Formula, Space group, Theory, Cell volume per atom [Å3/atom], experiment
Pt5Ge, P-3m1, r²SCAN+rVV10, 15.1, -
Sr2ZnSnN2, P4mm, r2SCAN, 19.5, -
TaCuO3, C2/m, HSE06, 14.1, -
Zr29Si8C8N30, P-3m1, r2SCAN, 11.7, -
TiAs, P63/mmc, r2SCAN, 17.3, -
B2 CdAg, -, r²SCAN+rVV10, 18.3, volume = 18.46 Å³/atom (diffraction)
Mg2Pt4As, P4/mmm, r2SCAN, 16.2, -
LiGe2SiP3, Pmc21, r2SCAN, 20.1, -
DyCsTe4, P4/nbm, r²SCAN+rVV10, 36.8, -
AcSe, Fm-3m, r²SCAN+rVV10, 31.1, -
Bi2Sb3As3O12, P-1, r2SCAN, 17.1, -
Si2AsPCl2, P3, r2SCAN, 28.8, -
Zr2FeSi2, C2/m, r2SCAN, 16.3, -
IrNb3Mo2Te8, Cm, r²SCAN+rVV10, 25.1, -
NiCoSi2, P21, r2SCAN, 10.8, -
Zn11Na2S12, P42/nmc, r²SCAN+rVV10, 19.3, -
Sn2HgSrP2, P-3m1, r²SCAN+rVV10, 26.3, -
W12CuY11O48, C2/m, r²SCAN+U, 13.0, -
Sc3Ge6SbTe12, P-1, r2SCAN, 29.8, -
Pt3Zn2O8, P4332, r2SCAN, 11.8, -
Zn4PS2I, I-4, HSE06, 22.6, -
VCsF3, P63/mmc, r²SCAN+U, 18.4, -
NiThGe, P63/mmc, r2SCAN, 20.0, -
BaPd2Zn9, I41/amd, r2SCAN, 16.8, -
Ta7N9, P321, r2SCAN, 11.2, -
Th2Al6La3CaO18, C2, r2SCAN, 10.8, -
ZrSiTe, P4/nmm, r²SCAN+rVV10, 22.3, volume = 21.58 Å³/atom (diffraction)
Nb6AlBi, P4/nmm, r2SCAN, 19.5, -
Bi14Ni14Y16CsTe4, Pm, r²SCAN+rVV10, 25.3, -
SbPS3, P21/c, r²SCAN+rVV10, 24.5, -
Sn8Zn15GeO32, C2/m, r²SCANh, 11.6, -
Zr4Sc9KO2, P-6m2, r2SCAN, 21.7, -